Calculated properties

r²SCAN run on In4AlSb3P2 (Cm), +1% biaxial strain in the (001) plane finished: volume per atom = 30.2 Å³ per atom
bond-order (force field) run on ZB gallium(III) arsenide, shear strain of +4.5% between the [001] and [110] directions finished: frequency of the lowest Γ-point optical mode (negative values denote imaginary frequencies) = 304.3 cm^-1
r²SCAN run on HgCs2GeSe4 (I-42m), -3.6% axial strain in the [110] direction finished: frequency of the lowest Γ-point optical mode (negative values denote imaginary frequencies) = 33.30 cm^-1, average high-frequency dielectric constant = 5.142, zero-frequency electronic refractive index (directional average) = 2.268
GFN1-xTB (tight binding) run on ordered PbSe0.8Te0.2 (R-3m), +1% equibiaxial strain in (0001) finished: volume per atom = 26.9 Å³ per atom
r2SCAN+D3(BJ) run on LiZn2InO4 (I-42m) finished: directionally averaged hole effective mass (harmonic mean) = 0.720 m_e
HSE run on AgRu (P3m1) (remark: doubtful: it includes the strain energy of another functional's geometry) finished: formation energy from the elements = 0.36 eV atom⁻¹
EAM (force field) run on CuPt4 (I4/mmm) finished: G_Hill = 66.23 GPa, E_VRH = 182.2 GPa, second-order elastic constant C11 = 355.0 GPa, second-order elastic constant C12 = 190.1 GPa, second-order elastic constant C13 = 214.1 GPa, second-order elastic constant C33 = 265.6 GPa
r²SCAN run on AuSb2 (Pnnm) (remark: without LO-TO splitting) finished: ω_max(Γ) = 162 cm^-1
rVV10 run on VWTa2S8 (Pmm2) finished: volume per atom = 19.3 Å³ per atom
r²SCAN run on In2GeS (I-42d) finished: formation energy from the elements = -0.35 eV atom⁻¹
CHGNet 0.3.0 (machine-learned potential) run on L12 Pd3Ti, -1.5% axial strain in the [111] direction (remark: without LO-TO splitting) finished: ω_max(Γ) = 155 cm^-1
r²SCAN run on Ag3Sb (Pmmn), +0.75% biaxial strain in the (010) plane finished: theoretical band gap E_g = 0.00 eV; vs lab value: unstrained Ag3Sb (phase not stated): band gap = 0 eV (metallic, no gap)
B1WC run on Sn3PO4F3 (R3) finished: theoretical min. direct gap = 4.991 eV; vs lab value: band gap = 4.31 eV (powder, 295 K, diffuse reflectance)
r²SCAN run on BiCu3Mg2 (R-3m) finished: frequency of the lowest Γ-point optical mode (negative values denote imaginary frequencies) = 67.89 cm^-1
r²SCAN run on ordered In0.5Al0.5MoO4 (P-3m1), +1% equibiaxial strain in (0001) (remark: without LO-TO splitting) finished: ω_max(Γ) = 993 cm^-1
PET-OMat-S (machine-learned potential) run on FeSeS (Pmn21) (remark: without LO-TO splitting) finished: ω_max(Γ) = 399 cm^-1